With DFT-PBEsol, we obtain for GeLa₄Mg₃ (space group P4/mmm) an E_form of -0.27 eV atom⁻¹.
With DFT-r2SCAN, we obtain for Os substituting for Ru (site 2 of 2) in RuCu3O6 (space group R-3) (1 in 4) (remark: doubtful: the cells may be in different spin or electronic states, so their differences needn't come from the stated change) a ⟨d⟩ from the doped site to its 6 NNs of 1.897 Å and a lattice volume change on a per-atom basis of 0.860 %.
With DFT-r2SCAN, we obtain for Co₃Ir₂NiPd₂Si₄ (space group Fmm2) an E_form of -0.44 eV atom⁻¹.
Calculations on Ru₄ScZr₃ (space group R-3m) with DFT-PBEsol yield a DOS near EF (about ±0.2 eV) of 0.304 states/eV per atom, a Voigt–Reuss–Hill shear modulus of 88.00 GPa, an E_VRH of 228.7 GPa, an elastic modulus C11 of 301.1 GPa, an elastic modulus C12 of 126.1 GPa and an elastic modulus C13 of 142.9 GPa.
With DFT-r2SCAN, we obtain for LaN₄Y₃ (space group Pm-3m) a cell volume per atom of 15.8 Å³ per atom.
With DFT-PBEsol, we obtain for Sc₂Te₃ (space group R-3c) a cell volume per atom of 29.2 Å³ per atom. As measured, Sc2Te3 (Fddd) has a volume of 29.41 Å³/atom (298 K, diffraction).
Calculations on the (11-20) surface of RbMgIrCl6 (space group P312) (12.5 Å film) with TASK yield a conduction band minimum below the vacuum level of 4.80 eV.
Calculations on Sr substituting for Ca in CaYS2 (space group P63/mmc) (1 in 8) with DFT-HSE06 yield a DOS near EF (about ±0.4 eV) of 0.302 states/eV per atom.